| compound | space group | case | method | remark | result | lab value |
|---|---|---|---|---|---|---|
| Cu$_3$CS | Pmmm, #47 | - | PET-OMAD-S (machine-learned potential) | - | lowest optical phonon at the zone centre (negative if imaginary) 38.09 cm⁻¹ | - |
| iron(III) phosphate-II | - | - | GGA-PBEsol | doubtful: it includes the strain energy of another functional's geometry | formation energy -1.86 eV per atom | FePO4 (heterosite, Pnma): formation enthalpy -299.6 kcal/mol, or -2.165 eV/atom |
| CdSc$_2$SnO$_6$ | P-6m2, #187 | 9 GPa | MACE-MPA-0 (machine-learned potential) | - | volume 12.7 Å³ per atom | - |
| Ga$_2$AlP$_3$ | Cm, #8 | - | MACE-MPA-0 (machine-learned potential) | - | volume 21.0 Å³ per atom | - |
| ordered Ga$_{0.5}$Al$_{0.5}$N | P3m1, #156 | - | r2SCAN meta-GGA | - | volume 10.9 Å³ per atom | - |
| Sn2SeTe | R-3m | - | PET-OMat-S (machine-learned potential) | without LO-TO splitting | highest zone-center phonon 117 cm⁻¹ | - |
| Li$_2$TaSbO$_6$ | R-3, #148 | - | HSE06@PBE | - | calculated band gap 4.94 eV | - |
| Li$_2$NiV$_2$O$_7$ | P2$_1$, #4 | - | PBE+U | - | magnetic moment 0.17 μB per atom | - |
| strontium stannate | R-3, #148 | at the lattice parameters of CdSnO$_3$ | GGA-PBEsol | - | electron effective mass 0.35 electron masses | - |
| ordered Hf$_{0.25}$Zr$_{0.5}$Ti$_{0.25}$O$_2$ | Cmmm, #65 | under biaxial strain of -2% in the (001) plane | GGA-PBE | - | lattice constant a 6.676 Å; lattice constant b 6.705 Å; lattice constant c 6.459 Å; density 6.166 g/cm³; mean distance to the nearest neighbour 2.016 Å; shortest distance from Zr to its first shell of neighbours 2.086 Å | - |
| ordered Sc$_{0.5}$Al$_{0.5}$N | R-3m, #166 | uniaxially strained by +1% along [11-20] | PET-OMat-S (machine-learned potential) | - | lowest optical phonon at the zone centre (negative if imaginary) 200.6 cm⁻¹ | - |
| Ca$_4$NSbBr$_2$ | I-4m2, #119 | 4 GPa | PET-OMAD-S (machine-learned potential) | - | volume 23.6 Å³ per atom | - |
| Ruddlesden–Popper Sr$_2$FeO$_3$F | - | - | PBE+U | - | volume 14.5 Å³ per atom | volume 13.95 Å³/atom (diffraction) |
| Zn5S4Se | R3m | - | GGA-PBE | - | calculated smallest direct gap 1.458 eV | - |
| SnC4 | R3m | - | DFT-LDA | doubtful: it includes the strain energy of another functional's geometry | formation energy 1.41 eV per atom | - |
| W$_3$Hf$_5$Si$_6$Ge$_2$ | Pmm2, #25 | uniaxially strained by +1.2% along [010] | GGA-PBEsol | - | lattice constant a 3.188 Å; lattice constant b 8.202 Å; lattice constant c 10.09 Å; density 11.06 g/cm³; mean distance to the nearest neighbour 2.647 Å; shortest distance from Ge to its first shell of neighbours 2.609 Å | - |